Zr2HfCN2 [I4/mmm] was studied in PBE, where its energy of formation equals -1.5 eV per atom.
Within PBE, Fe<sub>2</sub>Co<sub>2</sub>PdPtNi<sub>2</sub> [R3m, no. 160] ((1,1) superlattice) is found to have an energy of formation of 0.0 eV per atom.
FePt2Ni [P4/mmm] was studied in PW91 (remark: doubtful: it includes the strain energy of another functional's geometry), where its energy of formation equals -0.2 eV per atom.
ordered PbS<sub>0.5</sub>Se<sub>0.25</sub>Te<sub>0.25</sub> [Pm, no. 6] was studied in PET-OMAD-S (machine-learned potential), where its energy of formation equals -0.5 eV per atom.
Within MACE-MPA-0 (machine-learned potential), In<sub>2</sub>NAs [P3m1, no. 156] is found to have an energy of formation of 0.1 eV per atom.
Within PBEsol, Fe<sub>2</sub>CoAu [Pmmm, no. 47] (remark: doubtful: it includes the strain energy of another functional's geometry) is found to have an energy of formation of 0.1 eV per atom.
Within rev-vdW-DF2, ordered ZrTaSi<sub>1.5</sub>Ge<sub>0.5</sub> [Pm, no. 6] (remark: doubtful: it includes the strain energy of another functional's geometry) is found to have an energy of formation of -0.4 eV per atom.
Si<sub>6</sub>GeCSn<sub>4</sub> [Pc, no. 7] ((2,2) superlattice) was studied in PBEsol, where its energy of formation equals 0.2 eV per atom.
Within PET-MAD-S 1.6 (machine-learned potential), ZrMoN2 [P-6m2] is found to have an energy of formation of -1.0 eV per atom.
Within LDA, NbWSe2S2 [P-6m2] (4 + 4 superlattice) (remark: doubtful: it includes the strain energy of another functional's geometry) is found to have an energy of formation of -0.9 eV per atom.
Within PBEsol, CoNiSi<sub>4</sub> [P4/mmm, no. 123] is found to have an energy of formation of -0.5 eV per atom.
Within MACE-MPA-0 (machine-learned potential), Pt<sub>2</sub>NiPdSi<sub>4</sub> [Pm, no. 6] ((1,1) superlattice) is found to have an energy of formation of -0.6 eV per atom.
Within PBE, PdPtGeSi [Pm, no. 6] ((1,1) superlattice) is found to have an energy of formation of -0.5 eV per atom.
ordered Cd<sub>0.5</sub>Zn<sub>0.25</sub>Hg<sub>0.25</sub>S<sub>0.5</sub>Se<sub>0.5</sub> [Pm, no. 6] ((2,2) superlattice) was studied in PET-OMat-S (machine-learned potential), where its energy of formation equals -0.5 eV per atom.
NbReP<sub>2</sub> [Pmm2, no. 25] was studied in PET-OMAD-S (machine-learned potential), where its energy of formation equals -0.7 eV per atom.
In6AsPSb4 [P3m1] (1 + 1 superlattice) was studied in r2SCAN (remark: doubtful: it includes the strain energy of another functional's geometry), where its energy of formation equals -0.3 eV per atom.
As measured, PdCl2 (phase not stated) has a formation enthalpy of -45.4 kcal/mol (298 K). Within LDA, PdCl2 [C2/c] (remark: doubtful: it includes the strain energy of another functional's geometry) is found to have an energy of formation of -0.6 eV per atom.
Within rSCAN, GeSi2 [I41/amd] is found to have an energy of formation of 0.0 eV per atom.
Within r2SCAN, tungsten digermanide [I4/mmm, no. 139] (remark: doubtful: it includes the strain energy of another functional's geometry) is found to have an energy of formation of 0.1 eV per atom.
A free-standing 2D crystal of LaLuGeI<sub>2</sub> was studied in PBEsol+D3(BJ) (remark: doubtful: it includes the strain energy of another functional's geometry), where its energy of formation equals -1.3 eV per atom.
CuPt-ordered In<sub>0.5</sub>Ga<sub>0.5</sub>Sb [R3m, no. 160] was studied in SCAN (remark: doubtful: it includes the strain energy of another functional's geometry), where its energy of formation equals -0.1 eV per atom.
MgZnSe2 [Pmc21] (1 + 1 superlattice) was studied in BLYP+D3, where its energy of formation equals -1.1 eV per atom.
Within PET-OMat-S (machine-learned potential), CoAg [P-6m2, no. 187] is found to have an energy of formation of 0.4 eV per atom.
BaTaO<sub>3</sub> [Pm-3m, no. 221] was studied in r2SCAN (remark: doubtful: it includes the strain energy of another functional's geometry), where its energy of formation equals -3.1 eV per atom.
LiAl3 [I4/mmm] was studied in PET-MAD-S 1.6 (machine-learned potential), where its energy of formation equals -0.1 eV per atom.
Within vdW-DF-cx, BaPbSn2O6 [P4/mmm] (remark: doubtful: it includes the strain energy of another functional's geometry) is found to have an energy of formation of -1.9 eV per atom.
Within r2SCAN, ZrTiSiGe [Pm] (1 + 1 superlattice) (remark: doubtful: it includes the strain energy of another functional's geometry) is found to have an energy of formation of -0.8 eV per atom.
Th2Sn3Bi3 [R-3m] (2 + 2 superlattice) was studied in PET-OMat-S (machine-learned potential), where its energy of formation equals -0.4 eV per atom.
Within PBE, BaAgAs [P6<sub>3</sub>/mmc, no. 194] is found to have an energy of formation of -0.8 eV per atom.
ordered TiTa<sub>0.5</sub>Nb<sub>0.5</sub>CuRu [Pmm2, no. 25] ((2,2) superlattice) was studied in WC (remark: doubtful: it includes the strain energy of another functional's geometry), where its energy of formation equals -0.2 eV per atom.
Experiment gives CsCdBr3 (P63/mmc) a formation enthalpy of -743 kJ/mol (powder, 298.1 K, solution calorimetry). cesium cadmium tribromide [P6<sub>3</sub>/mmc, no. 194] was studied in PBE+D3(BJ) (remark: doubtful: it includes the strain energy of another functional's geometry), where its energy of formation equals -1.5 eV per atom.
Within revPBE, CoNiSi<sub>2</sub>Ge<sub>2</sub> [P4/mmm, no. 123] ((2,2) superlattice) (remark: doubtful: it includes the strain energy of another functional's geometry) is found to have an energy of formation of -0.3 eV per atom.